DFT results

We ran r2SCAN meta-GGA on rhombohedral Ca2Sr6N4Se (R3m, no. 160) (+1.6% (0001) biaxial strain) (remark: without LO-TO splitting) and found that its highest phonon wavenumber at q = 0 (without LO–TO splitting) is 426 cm-1.
We ran PET-OMat-S (machine-learned potential) on B2 CoTi (Pm-3m, no. 221) (remark: without LO-TO splitting) and found that its highest phonon wavenumber at q = 0 (without LO–TO splitting) is 218 cm-1.
We ran MACE-MPA-0 (machine-learned potential) on hexagonal scandium rhodium aluminum silicide Sc3RhAl3Si2 (P-62m, no. 189) (remark: without LO-TO splitting) and found that its highest phonon wavenumber at q = 0 (without LO–TO splitting) is 316 cm-1.
When tetragonal calcium cobalt silicide CaCo2Si2 (I4/mmm, no. 139) (+2.4% biaxial strain in (001), no Poisson relaxation) is calculated with PET-MAD-S 1.6 (machine-learned potential) (remark: without LO-TO splitting), the highest phonon wavenumber at q = 0 (without LO–TO splitting) is 364 cm-1.
When tetragonal intermetallic CaLa2Ga3 (P4/mmm, no. 123) (under uniaxial strain of -2.4% in the [001] direction) is calculated with HSE06 hybrid DFT (remark: without LO-TO splitting), the highest phonon wavenumber at q = 0 (without LO–TO splitting) is 185 cm-1.
When tetragonal zinc germanium phosphide (I-42d, no. 122) (constrained to the ZnGeAs2 lattice) is calculated with PET-OMAD-S+D3(BJ) (machine-learned potential) (remark: without LO-TO splitting), the highest phonon wavenumber at q = 0 (without LO–TO splitting) is 337 cm-1. Experimentally, unstrained ZnGeP2 (I-42d) has a highest zone-centre phonon of 399 cm⁻¹ (optical phonon spectroscopy).
We ran r2SCAN meta-GGA on cubic calcium hexafluoroplumbate (Fm-3m, no. 225) (P = 8 GPa) (remark: without LO-TO splitting) and found that its highest phonon wavenumber at q = 0 (without LO–TO splitting) is 675 cm-1.
When Mg3CdSSeTe2 (Cm) is calculated with r2SCAN meta-GGA (remark: without LO-TO splitting), the highest phonon wavenumber at q = 0 (without LO–TO splitting) is 307 cm-1.
We ran HSE06 hybrid DFT on tetragonal strontium platinum germanide SrPtGe3 (I4mm, no. 107) (P = 5 GPa) (remark: without LO-TO splitting) and found that its highest phonon wavenumber at q = 0 (without LO–TO splitting) is 246 cm-1.
When stannite Cu2CdGeSe4 (I-42m) is calculated with PET-OMAD-S (machine-learned potential) (remark: without LO-TO splitting), the highest phonon wavenumber at q = 0 (without LO–TO splitting) is 259 cm-1. When Cu2CdGeSe4 (Pmn21) is measured, the highest zone-centre phonon is 277 cm⁻¹ (powder, 295 K, micro-Raman).
When triclinic ZnAgCuSiSTe3 (P1, no. 1) (+1.6% (001) biaxial strain) is calculated with DFT (PBEsol) (remark: without LO-TO splitting), the highest phonon wavenumber at q = 0 (without LO–TO splitting) is 413 cm-1.
When Rb2Na2TiTe4 (C222) is calculated with PET-MAD-S 1.6 (machine-learned potential) (remark: without LO-TO splitting), the highest phonon wavenumber at q = 0 (without LO–TO splitting) is 284 cm-1.